Computed values

MgZnO2 (Pmmn) was studied in DFT-r2SCAN, where its heat of formation equals -2.30 eV/atom.

Within PBEsol+D3(BJ), NaBiS2 (Cmmm) (remark: doubtful: it includes the strain energy of another functional's geometry) is found to have a heat of formation of -1.01 eV/atom.

Within TPSS, TaCo2Al5 (I4/mmm) (remark: doubtful: it includes the strain energy of another functional's geometry) is found to have a heat of formation of -0.45 eV/atom.

Nb2MoAl (P4_2/mmc) was studied in PET-MAD-S 1.6 (machine-learned potential), where its heat of formation equals -0.19 eV/atom.

La4Sc2O (I4/mmm) was studied in DFT-r2SCAN, where its heat of formation equals -0.62 eV/atom.

Experiment gives CoPt (P4/mmm) a formation enthalpy of -25 kJ/mol (thermochemical compilation). Within r2SCAN+rVV10, CoPt (Pnma) is found to have a heat of formation of -0.11 eV/atom.

Na4In4Po3Te (Cm) was studied in DFT-r2SCAN, where its heat of formation equals -0.64 eV/atom.

Within DFT-r2SCAN, CdHgSTe (P3m1) is found to have a heat of formation of -0.41 eV/atom.

Ta2NbMo3 (R-3m) was studied in mBEEF, where its heat of formation equals 0.08 eV/atom.

CuAgNiSn2 (P3m1) was studied in DFT-PBEsol, where its heat of formation equals -0.08 eV/atom.

Within vdW-DF-C09, LiNbRhTl (F-43m) is found to have a heat of formation of -0.14 eV/atom.

Within DFT-r2SCAN, PbSe2 (Fm-3m) is found to have a heat of formation of 0.10 eV/atom.

CoFe2Si (Fm-3m) was studied in DFT-r2SCAN (remark: doubtful), where its heat of formation equals -0.16 eV/atom.

Within PET-MAD-S 1.6 (machine-learned potential), CaSnTe2 (P4/mmm) is found to have a heat of formation of -1.10 eV/atom.

Within DFT-r2SCAN, Hf4Mo (Fmmm) is found to have a heat of formation of 0.14 eV/atom.

MnSi2 (Fm-3m) was studied in SCAN, where its heat of formation equals -0.02 eV/atom.

Within DFT-r2SCAN, Nb2MnCu9 (P4/mmm) (remark: not the ground state; doubtful: it includes the strain energy of another functional's geometry) is found to have a heat of formation of 0.24 eV/atom.

Ca2TaN3 (C2/m) was studied in SevenNet-0 (machine-learned potential), where its heat of formation equals -1.26 eV/atom.

Pt2S2SeTe (P1) (P1 order with 58% unlike pairs) was studied in r2SCAN+rVV10 (remark: doubtful: it includes the strain energy of another functional's geometry), where its heat of formation equals -0.44 eV/atom.

Within DFT-PBEsol, LaKSeTe (R3m) is found to have a heat of formation of -1.61 eV/atom.

In4NAsSb2 (P3m1) was studied in DFT-HSE06 (remark: doubtful: it includes the strain energy of another functional's geometry), where its heat of formation equals 0.09 eV/atom.

WTa5Al2 (P-4m2) was studied in DFT-HSE06, where its heat of formation equals -0.14 eV/atom.

NbZnGa (P63/mmc) was studied in PET-OMat-S (machine-learned potential), where its heat of formation equals -0.12 eV/atom.

PbCoS2 (P4/nmm) (spins ferromagnetic) was studied in DFT-PBEsol, where its heat of formation equals -0.38 eV/atom.

Within r2SCAN+rVV10, Fr2NiH4 (I4/mmm) is found to have a heat of formation of -0.21 eV/atom.

Within MACE-MPA-0 (machine-learned potential), MoMnSe4 (C2/m) (remark: doubtful: it includes the strain energy of another functional's geometry) is found to have a heat of formation of -0.41 eV/atom.

C3H6Se (P21/c) was studied in HSE06+D3(BJ) (remark: doubtful: it includes the strain energy of another functional's geometry), where its heat of formation equals -0.09 eV/atom.

Within PET-OMat-S (machine-learned potential), Ga6N2P3As (Cm) is found to have a heat of formation of -0.27 eV/atom.

CrFe2Cu (I4/mmm) was studied in DFT-PBEsol (remark: doubtful), where its heat of formation equals 0.13 eV/atom.

Within MACE-MPA-0 (machine-learned potential), TbLiS2 (R-3m) is found to have a heat of formation of -1.86 eV/atom.

Within r2SCAN+rVV10, Ta6WMo5 (Immm) is found to have a heat of formation of -0.18 eV/atom.

Within optB86b-vdW, ThBi (P6_3/mmc) is found to have a heat of formation of -0.51 eV/atom.